MgBaF4 (Cmc21) by SCAN -> volume 14.3 Å^3/atom [experimental value: volume 14.43 Å³/atom (10 K, diffraction)]
β-PbO2 (P42/mnm) by DFT (PBE) -> a-axis lattice constant 5.082 Å, c-axis length 3.440 Å [experimental value: a = 4.98, c = 3.4 Å (rutile type, X-ray diffraction)]
EuCdGeS4 (Ama2) by rev-vdW-DF2 -> a-axis lattice constant 10.126 Å, b lattice parameter 10.033 Å, c-axis length 6.467 Å
perovskite OsNaO3 by MS2 -> calculated Eg^dir 0.43 eV [experimental value: band gap 0.1 eV (extrapolated to 0 K, by optical conductivity)]
HoPt2 (Fd-3m) by r2SCAN0 -> volume 18.1 Å^3/atom [experimental value: volume 18.23 Å³/atom (diffraction)]
LaSbS2Br2 (P21/c) by LAK -> calculated Eg^dir 2.74 eV
Ti2GeC MAX phase (P63/mmc) by r2SCAN meta-GGA -> vL 7.53 km/s, shear sound velocity 4.51 km/s, Debye characteristic temperature 627 K [experimental value: Debye temperature 728 K (211 MAX phase, from elastic constants)]
Na (Im-3m) by MS2 -> a-axis lattice constant 4.195 Å [experimental value: a = 4.23 Å (bcc, near the 23 K bcc-hcp transformation)]
SbTeI (C2/m) by r2SCANh -> calculated Eg^dir 1.81 eV
antifluorite Mg2Ge (Fm-3m) by HSEsol -> high-frequency dielectric constant 13.3 [experimental value: electronic permittivity 13.9]
C40 NbSi2 (P6222) by DFT (PBEsol) -> ΔHf -0.66 eV per atom [experimental value: formation enthalpy -32.1 kcal/mol (298 K)]
CuAu-I-type PtMn by PBE0 (remark: in its own antiferromagnetic order) -> magnetic moment 0.00 μ_B/atom